Computed values

RPBE gives the (100) face of ordered InSe0.5S0.5 (No. 31) (4.0-Å-thick slab) a calculated energy band gap of 1.34 eV.
HSE06@PBE predicts that the (11-20) face of hexagonal LiO (No. 194) (4.7-Å-thick slab) has a calculated energy band gap of 4.14 eV. In the lab, bulk LiO (P63/mmc) shows an optical gap of 3.0 eV (powder, 295 K, UV/Vis diffuse reflectance).